Computed values

compound	symmetry	case	theory	remark	result	experiment
HfTaSe2Te2	Pm	sheet, 3 layers	LDA	doubtful	work function 5.11 eV	-
AlIn2AsSb2	P3m1	-	r²SCAN	-	calculated band gap 0.00 eV	-
(010) ordered Hg0.25Zn0.75S surface	Cm	slab thickness = 9.8 Å	Stillinger-Weber (force field)	doubtful: the cell isn't fully relaxed	surface energy 1.02 J/m2	-
Zn2MgO3	P3m1	Al_Zn center (site 4 of 4), sublattice concentration 1/12	PBEsol	-	lattice constant a 3.262 Å; lattice constant c 15.45 Å; mean distance from the doped site to its 4 nearest neighbours 1.804 Å; change in volume per atom 0.026 %	-
wurtzite zinc telluride	P63mc	-	PBE+D3(BJ)	doubtful: it includes the strain energy of another functional's geometry	energy of formation -0.37 eV/atom	ZnTe (F-43m): formation enthalpy -28.1 kcal/mol (298 K)
SbAlSe3	P3m1	neutral Al interstitial, 35-atom cell, from the pure elements	PBE+D3(BJ)	-	defect formation energy 0.17 eV	-
CoIrGe2	P21	-	PBEsol	-	shortest distance between two atoms 2.362 Å	-
(110) cubic FeVSb surface	-	slab thickness = 10.1 Å	r²SCAN	doubtful	electron affinity 4.27 eV	-
NaLiTa2O6	R3	-	PBE	-	mean electron mass 0.90 m_e	-
(110) rock-salt barium telluride surface	-	slab thickness = 14.7 Å	PBEsol	-	mean distance to the nearest neighbour 3.390 Å; distance between the film's outermost nuclei 12.25 Å; shortest distance between two atoms 3.342 Å	-
W3SeS5	-	freestanding sheet	PBEsol	-	mean distance to the nearest neighbour 2.412 Å; height between the outermost atoms 3.296 Å; lattice constant a 5.481 Å; mean distance from W to its 6 nearest neighbours 2.420 Å	-
(010) beta-pentalithium aluminate surface	-	slab thickness = 12.8 Å	PBE0@PBE	-	ionization energy 6.51 eV	-
Na2NiCl4	Pbam	-	PET-OMat-S (machine-learned potential)	-	energy of formation -1.43 eV/atom	-
In2Ga2AlSb3As2	Cm	-	MACE-MPA-0 (machine-learned potential)	-	volume 29.7 Å³/atom	-
NbVO4	I41md	-	PBEsol	-	calculated band gap 0.00 eV	-
W2TaSi6	C2/m	-	PET-OMat-S (machine-learned potential)	-	volume 14.0 Å³/atom	-
(110) chalcopyrite LISe surface	-	slab thickness = 8.4 Å	PBEsol	-	ionization energy 6.01 eV	-
BaTiO3	Pm	neutral Ti-on-Ba antisite, 30-atom cell, from the pure elements	MACE-MPA-0 (machine-learned potential)	-	defect formation energy 2.03 eV	-
(11-20) LaRbS2 surface	R-3m	slab thickness = 8.5 Å	PBEsol	-	calculated band gap 2.52 eV	LaRbS2 (R-3m): band gap 3.84 eV (doped, band edge in photoluminescence excitation)
AuSbTe2	R3m	-	PET-OMAD-S (machine-learned potential)	-	lowest optical phonon at the zone centre (negative if imaginary) 77.27 cm⁻¹	-
AlGa2NAs2	Pm	Al_i^0 center, 24-atom simulation cell	r²SCAN	-	largest shift of a host atom 1.089 Å	-
CdSe	-	(110) film, about 13 Å thick, with Te for the outermost Se	LDA	-	ionization energy 5.47 eV	-
WTiO4	Pmma	-	WC	-	energy of formation -2.51 eV/atom	-
CrCl3	C2/m	sheet, 2 layers	vdW-DF	-	net moment 0.75 μB/atom	-
TlI	Fm-3m	neutral Tl vacancy, 32-atom cell, I-rich	PET-OMat-S (machine-learned potential)	-	defect formation energy -0.19 eV	-
Pt4SnSe10	C2/m	freestanding sheet, 1 layer thick	PBE+D3(BJ)	-	cleavage energy 0.55 J/m2	-
WZrK2O6	P4/mmm	-	PBEsol	doubtful	density of states within about 0.4 eV of the Fermi level 0.082 states/eV per atom	-
RbKCs2S6	Cm	-	SevenNet-l3i5 (machine-learned potential)	-	volume 33.6 Å³/atom	-
iridarsenite (iridium diarsenide)	P21/c	(010) surface plane, slab thickness = 6.1 Å	HSE06@PBE	-	calculated smallest direct gap 1.101 eV	-
GeTiO4	Cmmm	(100) surface, 6.4 Å film	PBEsol	-	surface energy 0.47 J/m2	-
(11-20) Cd4SSeTe2 surface	R3m	slab thickness = 6.6 Å	PET-OMat-S (machine-learned potential)	-	surface energy 0.22 J/m2	-
LaYO3 (lanthanum yttrium oxide)	P21/m	(010) surface plane, slab thickness = 3.7 Å	LDA	-	ionization energy 4.88 eV	-